trigonal C1 Ge1 Si1 Sn1 (space group P3m1, No. 156) / PBE / volume: 19.0 Å³/atom
cubic perovskite potassium metaniobate, +1% (001) biaxial strain / PBEsol / volume: 12.9 Å³/atom [measured: unstrained KNbO3 (P4mm): volume 12.98 Å³/atom (diffraction)]
cubic Cu2O (red copper oxide) (space group Pn-3m, No. 224), pressure: 6 GPa / PBEsol / volume: 12.1 Å³/atom [measured: Cu2O (Pn-3m) at ambient pressure: volume 12.97 Å³/atom (diffraction)]
monoclinic intermetallic SrCaCd4Bi4 (space group P2/m, No. 10), -1.5% (001) biaxial strain / PBEsol / volume: 30.1 Å³/atom
SnReS2Te2 (space group P3m1) / rev-vdW-DF2 / volume: 23.2 Å³/atom
LiZnP (space group F-43m), +1.5% uniaxial strain along [110] / PET-MAD-S 1.6 (machine-learned potential) / volume: 15.7 Å³/atom [measured: unstrained LiZnP (F-43m): volume 16.08 Å³/atom (diffraction)]
tetragonal zirconium molybdenum oxide ZrMoO5 (space group I4mm, No. 107), pressure: 4 GPa / PBEsol / volume: 18.5 Å³/atom
monoclinic zirconium titanium silicide ZrTiSi4 (space group C2/m, No. 12), +1.6% (100) biaxial strain / PET-MAD-S 1.6 (machine-learned potential) / volume: 15.8 Å³/atom
trigonal LaYO3 (lanthanum yttriate) (space group P3m1, No. 156) / CHGNet 0.3.0+D3(BJ) (machine-learned potential) / volume: 15.0 Å³/atom
cubic intermetallic LiMgAuSn (space group F-43m, No. 216) / SCAN / volume: 17.5 Å³/atom [measured: volume 16.89 Å³/atom (diffraction)]
trigonal intermetallic Co9Mn5 (space group P3m1, No. 156) / PBEsol / volume: 10.1 Å³/atom
Sc3TeSe2 (space group P-3m1) / PBE+D3(BJ) / volume: 23.4 Å³/atom
breithauptite (nickel monoantimonide) (space group P63/mmc, No. 194) / PBEsol / volume: 16.8 Å³/atom [measured: volume 17.22 Å³/atom (diffraction)]
rhombohedral Pb1 S1 Se1 Sn1 (space group R3m, No. 160), pressure: 2 GPa / PBEsol / volume: 25.2 Å³/atom
cubic perovskite cesium calcium tribromide / r2SCAN / volume: 37.3 Å³/atom
tetragonal In2Te5 (diindium pentatelluride) (space group I4/m, No. 87) / LAK / volume: 39.2 Å³/atom [measured: In2Te5 (C2/c): volume 35.19 Å³/atom (diffraction)]
Cu2AlSb (space group Pmn21), -1.5% uniaxial strain along [001] / PET-OMat-S (machine-learned potential) / volume: 16.9 Å³/atom
monoclinic yttrium tantalum niobium oxide Y2TaNbO8 (space group C2, No. 5), [010] axis strained uniaxially by -3% / PW91 / volume: 12.3 Å³/atom
hexagonal indium gallium telluride InGaTe2 (space group P63mc, No. 186) / r²SCAN+rVV10 / volume: 33.1 Å³/atom
fcc Fe (space group Fm-3m) / PBEsol (remark: not the ground state; doubtful) / volume: 9.9 Å³/atom [measured: volume 11.89 Å³/atom (diffraction)]
cubic ThB12 (thorium dodecaboride) (space group Fm-3m, No. 225) / r2SCAN / volume: 8.4 Å³/atom
monoclinic S1 Se1 Sn1 (space group P2/m, No. 10), [001] axis strained uniaxially by +3% / SevenNet-l3i5+D3(BJ) (machine-learned potential) / volume: 24.7 Å³/atom
orthorhombic thallium copper tantalum sulfide TlCu2TaS4 (space group Ama2, No. 40), +1.2% (001) biaxial strain / PBEsol / volume: 22.9 Å³/atom [measured: unstrained TlCu2TaS4 (Ama2): volume 23.07 Å³/atom (diffraction)]
rhombohedral indium aluminum selenide InAlSe3 (space group R3c, No. 161) / MACE-MPA-0 (machine-learned potential) / volume: 23.4 Å³/atom